Calculated properties

formula, space group, functional, formation energy [eV/atom], measured
CuAlS2, P-42c, DFT (r2SCAN), -0.97, -
Bi17As2, C2/m, r2SCAN+rVV10, 0.05, -
LiSrO, P4/nmm, DFT (r2SCAN), -1.97, -
Zn2AlTaN4, I-42m, hybrid DFT (HSE06), -0.79, -
BaMo3Te3, P63/m, r2SCAN+rVV10, -0.73, -
ilmenite-type MnGeO3, R-3, r2SCAN+U, -2.00, -
GaCrVO4Cl, C2/m, r2SCAN+U, -2.18, -
trigonal BaSi2, P-3m1, optB86b-vdW, -0.43, "BaSi2 (Pnma): formation enthalpy = -140 kJ/mol, or -0.484 eV/atom (powder, Knudsen effusion vapour pressures)"
rock-salt LaO, -, DFT (r2SCAN), -3.06, -
In3S4, P-43m, DFT (r2SCAN), -0.61, -
YCuSnSe3, R3m, DFT (r2SCAN), -1.04, -
HfTa11C6, P31m, DFT (r2SCAN), -0.70, -
Cs5Co9CuAs10, P4/n, DFT (r2SCAN), -0.35, -
TiWSi4, F222, DFT (r2SCAN), -0.39, -
Li2Cu5S5, R-3m, DFT (r2SCAN), -0.58, -
ThAsS, P4/nmm, r2SCAN+rVV10, -1.79, -
TmScRh2Te2, P-4m2, r2SCAN+rVV10, -1.23, -
simple cubic Bi, -, r2SCAN+rVV10, 0.05, -
MnIrSn, Cmcm, DFT (r2SCAN), -0.30, -
KVO3, Pbcm, r2SCAN+rVV10, -2.57, formation enthalpy = -2.425 eV/atom (orthorhombic)
La3Ga2AlCr2O12, P1, DFT (r2SCAN), -2.92, -
ZrAt2, P63/mmc, HSE06+D3, -0.75, -
Zr3GaO, Cmcm, DFT (r2SCAN), -1.50, -
TlBa2NbO6, R-3, hybrid DFT (HSE06), -2.41, -